Calculated properties

[r2SCAN+rVV10] ordered In₀.₅Al₀.₅S [Pnma], Pb substitutional on In, 12.5% Pb doping: theoretical widest gap in the density of states around EF = 0.759 eV, theoretical gap between the highest occupied and lowest unoccupied levels = 0.000 eV
[PBEsol] Zn₆MgO₇ [Cm], Ag substitutional on Zn (site 3 of 6), sublattice concentration 1/18: theoretical widest gap in the density of states around EF = 0.589 eV, theoretical gap between the highest occupied and lowest unoccupied levels = 0.000 eV
[HSE06] GaIn₅As₄Sb₂ [Pmm2], Al substitutional on In (site 1 of 5), sublattice concentration 1/10: theoretical widest gap in the density of states around EF = 0.285 eV, theoretical gap between the highest occupied and lowest unoccupied levels = 0.285 eV
[HSE06] NbNaS₆ [Cc], neutral He at an interstitial site, supercell of 32 atoms: theoretical widest gap in the density of states around EF = 2.554 eV, theoretical gap between the highest occupied and lowest unoccupied levels = 2.554 eV
[HSE06] Ta₂ScYO₈ [C2], N substitutional on O (site 4 of 4), sublattice concentration 1/16 (remark: doubtful): theoretical widest gap in the density of states around EF = 2.356 eV
[r²SCAN] rocksaline MoMgN₂, Hf substitutional on Mg, sublattice concentration 1/8: theoretical widest gap in the density of states around EF = 0.717 eV, theoretical gap between the highest occupied and lowest unoccupied levels = 0.000 eV
[r2SCAN+rVV10] GeCu2O4 [C2/c]: theoretical widest gap in the density of states around EF = 0.924 eV, theoretical gap between the highest occupied and lowest unoccupied levels = 0.924 eV
[HSE06] Ni₄CaO₈ [R3̄m]: theoretical widest gap in the density of states around EF = 1.502 eV, theoretical gap between the highest occupied and lowest unoccupied levels = 1.502 eV, largest single-site spin moment (m_max) = 1.695 μB
[r²SCAN] TiVO3 [R-3], Sn substituting for Ti, 1 in 8: theoretical widest gap in the density of states around EF = 0.567 eV, theoretical gap between the highest occupied and lowest unoccupied levels = 0.567 eV
[rev-vdW-DF2] ordered Cd₀.₂₅Zn₀.₇₅Se [Cm]: theoretical widest gap in the density of states around EF = 0.864 eV, theoretical gap between the highest occupied and lowest unoccupied levels = 0.864 eV [measured: Cd0.25Zn0.75Se (alloy, F-43m): band gap 2.46 eV (film, 15 K, photoluminescence)]
[CAM-B3LYP] Al₂SrS₄ [Cccm], Zn substitutional on Al, sublattice concentration 1/12: theoretical widest gap in the density of states around EF = 4.636 eV, total magnetization of the cell = 1 μB, largest single-site spin moment (m_max) = 0.296 μB
[HSE06] Ba2VO4 [P21/c] (remark: doubtful): theoretical widest gap in the density of states around EF = 2.572 eV
[HSE06] TlLaI, neutral I on the Tl site in a sheet, supercell of 24 atoms: theoretical widest gap in the density of states around EF = 0.277 eV, theoretical gap between the highest occupied and lowest unoccupied levels = 0.000 eV
[optB86b-vdW] Pt₃TeS₄Se, I substitutional on S (site 1 of 2) in a sheet, sublattice concentration 1/16: theoretical widest gap in the density of states around EF = 1.170 eV, theoretical gap between the highest occupied and lowest unoccupied levels = 0.000 eV
[DD-RSH-CAM] CdCaBaSb₂ [Cmc2₁], neutral native Cd interstitial, supercell of 30 atoms: theoretical widest gap in the density of states around EF = 0.311 eV, theoretical gap between the highest occupied and lowest unoccupied levels = 0.311 eV
[HSE06] thortveitite-type Y₂Si₂O₇, Cd substitutional on Si, sublattice concentration 1/6: theoretical widest gap in the density of states around EF = 3.285 eV, theoretical gap between the highest occupied and lowest unoccupied levels = 2.134 eV, total magnetization of the cell = 2 μB, largest single-site spin moment (m_max) = 0.839 μB
[vdW-DF2] In2S3 [R-3c], Pt substituting for In, 1 in 12: theoretical widest gap in the density of states around EF = 0.495 eV, theoretical gap between the highest occupied and lowest unoccupied levels = 0.000 eV [measured: undoped In2S3 (I41/amd): band gap 2.1 eV]
[HSE06] HfBi₂FeO₆ [P2₁/c], Pb substitutional on Bi, sublattice concentration 1/8 (remark: doubtful: the result may owe much to the strain of another method's geometry): theoretical widest gap in the density of states around EF = 1.077 eV, theoretical gap between the highest occupied and lowest unoccupied levels = 0.721 eV
[r2SCAN+D3(BJ)-ATM] Mg₄P₆N₁₂S [I4̄3m]: theoretical widest gap in the density of states around EF = 5.568 eV, theoretical gap between the highest occupied and lowest unoccupied levels = 5.568 eV
[HISS] ordered Mg₀.₂₅Cd₀.₂₅Zn₀.₅Te [R3m], neutral Mg monovacancy, supercell of 32 atoms (remark: doubtful: the moment doesn't fit the electron count, so bands are partly filled on this k-mesh): theoretical widest gap in the density of states around EF = 1.777 eV, theoretical gap between the highest occupied and lowest unoccupied levels = 0.000 eV, total magnetization of the cell = 1.5 μB, largest single-site spin moment (m_max) = 0.250 μB
[r2SCAN+D3(BJ)] NbS₃-I [P1̄], Mo substitutional on Nb (site 1 of 2), sublattice concentration 1/8: theoretical widest gap in the density of states around EF = 0.302 eV, theoretical gap between the highest occupied and lowest unoccupied levels = 0.000 eV [measured: undoped NbS3 (P-1): band gap 1.0 eV (photoconduction edge)]
[HSE06] AuRb₃Br₂ [I4/mmm], Cs substitutional on Rb (next to 4 Au and 2 Br), sublattice concentration 1/15: theoretical widest gap in the density of states around EF = 3.425 eV, theoretical gap between the highest occupied and lowest unoccupied levels = 3.425 eV
[HSE06] BGO (Bi₄Ge₃O₁₂), Se substitutional on Bi, sublattice concentration 1/8: theoretical widest gap in the density of states around EF = 4.321 eV, theoretical gap between the highest occupied and lowest unoccupied levels = 0.000 eV [measured: undoped Bi4Ge3O12 (eulytite, I-43d): band gap 4.1 eV (298 K, approximate)]
[HSE06] stannite InMn₂CuSe₄: theoretical widest gap in the density of states around EF = 1.909 eV, theoretical gap between the highest occupied and lowest unoccupied levels = 1.909 eV, largest single-site spin moment (m_max) = 4.473 μB
[DD-RSH-CAM] ordered Mg₀.₃₇₅Hg₀.₁₂₅Zn₀.₅Te [P3m1]: theoretical widest gap in the density of states around EF = 1.869 eV, theoretical gap between the highest occupied and lowest unoccupied levels = 1.869 eV
[HSE06+D3(BJ)] ordered W₀.₅Mo₀.₅S₁.₅Te₀.₅ [Pm]: theoretical widest gap in the density of states around EF = 1.095 eV, theoretical gap between the highest occupied and lowest unoccupied levels = 1.095 eV
[DD-RSH-CAM] LiNbO3-type SnZnO₃: theoretical widest gap in the density of states around EF = 4.540 eV, theoretical gap between the highest occupied and lowest unoccupied levels = 4.540 eV [measured: band gap 3.4 eV]
[HSE06] ordered PbZr₀.₅Ti₀.₅O₃ [Pmm2]: theoretical widest gap in the density of states around EF = 3.451 eV, theoretical gap between the highest occupied and lowest unoccupied levels = 3.451 eV
[r²SCAN] cation-ordered rock-salt NbLi₃O₄, As substitutional on O (next to 5 Li and 1 Nb), sublattice concentration 1/16: theoretical widest gap in the density of states around EF = 1.284 eV, theoretical gap between the highest occupied and lowest unoccupied levels = 0.816 eV
[PBEsol] VNbO₅ [Pnma], Sc substitutional on Nb, sublattice concentration 1/4: theoretical widest gap in the density of states around EF = 1.800 eV, theoretical gap between the highest occupied and lowest unoccupied levels = 0.000 eV
[PBEsol] Cd6HgS4Se3 [R3m], Zn substituting for Cd (site 4 of 6), 1 in 18: theoretical widest gap in the density of states around EF = 0.363 eV, theoretical gap between the highest occupied and lowest unoccupied levels = 0.363 eV
[HSE06] Ba2SrAl2As4 [P-1]: theoretical widest gap in the density of states around EF = 0.793 eV, theoretical gap between the highest occupied and lowest unoccupied levels = 0.793 eV